Q: What does SevenNet-0 (machine-learned potential) give for platinum(IV) fluoride (I4$_1$md, no. 109)?
A: The formation energy is -1.19 eV atom⁻¹.
Experimentally, PtF4 (Fdd2) has a formation enthalpy of -681.2 kJ/mol (at 298 K, by solution calorimetry).

Q: What does r2SCAN give for Rh substituting for Co in La5CoSn (P4/mmm) (1 in 4)?
A: The ΔE$_{sub}$ is -1.71 eV.

Q: What does r²SCAN+rVV10 give for a neutral S vacancy (VS) (next to 3 Bi and 3 Pb) in Pb$_2$Bi$_2$S$_3$Po$_2$ (P$\bar{3}$m1, no. 164) (36-atom cell)?
A: The mean outward displacement of first-shell atoms from the defect site is -0.070 Å and the maximum displacement of a host atom from its unrelaxed position is 0.194 Å.

Q: What does PBEsol give for the CrRh$_5$(010) surface (Cmmm, no. 65) (5.6 Å film)?
A: The work function Φ is 4.93 eV.

Q: What does PBEsol give for the Sc$_2$SbBi(100) surface (Pbcm, no. 57) (8.3 Å film)?
A: The DOS within ~0.2 eV of E$_F$ is 0.252 states/eV per atom.

Task: estimate the AM05 result for a neutral Si vacancy (VSi) in strontium calcium orthosilicate (P2$_1$/m, no. 11) (28-atom cell, from the pure elements) (remark: doubtful: it includes the strain energy of another functional's geometry).
Answer: formation enthalpy 11.03 eV

Task: estimate the PBEsol result for the ScBiS$_2$(010) surface (C2/c, no. 15) (9.1 Å film).
Answer: work function Φ 4.30 eV

Q: What does HSE06 give for a neutral Zn vacancy (VZn) (next to 2 Se and 2 Te) in HgZn$_3$SeTe$_3$ (Amm2, no. 38) (32-atom cell)?
A: The theoretical widest DOS gap near the Fermi level E$_F$ is 1.413 eV and the theoretical electronic gap between occupied and empty levels is 0.000 eV.